{"formula": "tetragonal IrSe2", "sg": "P4_2/mnm", "measured": "IrSe2 (Pnma): volume = 19.35 Å³/atom (diffraction)", "xc": "revPBE", "mean atomic volume [Å³/atom]": 22.0}
{"formula": "Li5HfP3", "sg": "C2/c", "case": "-1.6% biaxial strain in the (001) plane", "xc": "PBE", "longest Li bond length in the first coordination shell [Å]": 3.117, "ε⊥ (normal to the (001) plane) [%]": 0.950}
{"formula": "tetragonal Nb2O9Pb3Sn", "sg": "P4mm", "xc": "PBE", "calculated band-gap energy [eV]": 0.00}
{"formula": "rhombohedral AlCr2NbSe6", "sg": "R3", "case": "(0001)-plane biaxial strain: -0.75%", "xc": "PET-OMat-S (machine-learned potential)", "energy difference ΔE with respect to the unstrained lattice [meV per atom]": 0.842, "average in-plane normal stress (+ tensile, − compressive) [GPa]": -0.866}
{"formula": "hexagonal S2Si", "sg": "P6_222", "measured": "S2Si (Ibam): formation enthalpy = -250.6 kJ/mol (298 K)", "xc": "PBE", "formation energy [eV per atom]": -0.39}
{"formula": "orthorhombic CaCrO4V", "sg": "Imma", "xc": "PBEsol", "remark": "doubtful", "D(E) averaged from about 0.4 eV below to about 0.4 eV above EF [states/eV per atom]": 0.390, "spin polarization ratio near the Fermi energy [%]": -98.44}
{"formula": "orthorhombic BiHf2KO6", "sg": "Amm2", "case": "(001)-plane biaxial strain: +0.8%", "xc": "PET-OMAD-S (machine-learned potential)", "energy difference ΔE with respect to the unstrained lattice [meV per atom]": 1.601, "average in-plane normal stress (+ tensile, − compressive) [GPa]": 2.287}
{"formula": "ScPb2NbO6", "sg": "Amm2", "case": "-2% biaxial strain in the (100) plane", "xc": "PBE", "mean atomic volume [Å³/atom]": 14.0}
{"formula": "L10 TiGa", "sg": "P4/mmm", "case": "-1.2% biaxial strain in the (001) plane", "xc": "PBEsol", "D(E) averaged from about 0.2 eV below to about 0.2 eV above EF [states/eV per atom]": 0.699, "average Fermi velocity [10⁵ m/s]": 4.198, "energy difference ΔE with respect to the unstrained lattice [meV per atom]": 3.186}
{"formula": "monoclinic Br2Mn", "sg": "C2/m", "case": "(001)-plane biaxial strain: -0.8%", "measured": "Br2Mn (P-3m1): band gap = 5.1 eV (film, 2 layers, 1.7 K, scanning tunnelling spectroscopy)", "xc": "LDA+U", "calculated band-gap energy [eV]": 3.12}
{"formula": "cubic CaO24Sn8Sr7", "sg": "Pm-3m", "xc": "PBE", "conduction-band effective mass [m_0]": 0.18}
{"formula": "orthorhombic MoS9Te2", "sg": "Cmmm", "xc": "PET-MAD-S 1.6 (machine-learned potential)", "remark": "without LO-TO splitting", "top zone-centre optical mode [cm⁻¹]": 423}
{"formula": "OZn", "case": "-0.5% uniaxial deformation along [0001]", "xc": "PBE", "energy difference ΔE with respect to the unstrained lattice [meV per atom]": 0.151, "σ (uniaxial, tension positive) [GPa]": -0.673}
{"formula": "Sb2Te3", "sg": "R-3m", "case": "-0.75% uniaxial strain along [11-20]", "xc": "PBE+D3(BJ)", "energy difference ΔE with respect to the unstrained lattice [meV per atom]": 0.288, "σ (uniaxial, tension positive) [GPa]": -0.381}
{"formula": "ScPb2TaO6", "sg": "Amm2", "case": "+2% biaxial strain in the (001) plane", "xc": "r²SCAN", "calculated direct band gap [eV]": 3.326}
{"formula": "γ-AsLi3O4", "xc": "PBE", "longest As bond length in the first coordination shell [Å]": 1.730}